r²SCAN+rVV10 predicts that Cd3BeS4 [Pmn21, No. 31] has a G-modulus of 23 GPa and an elastic modulus of 63 GPa.
HSE06 gives CuInSnS4 [I-4, No. 82] a calculated band gap of 1.8 eV. As measured, CuInSnS4 (I-4) has a band gap of 1.4 eV (nanostructure, UV-vis absorption).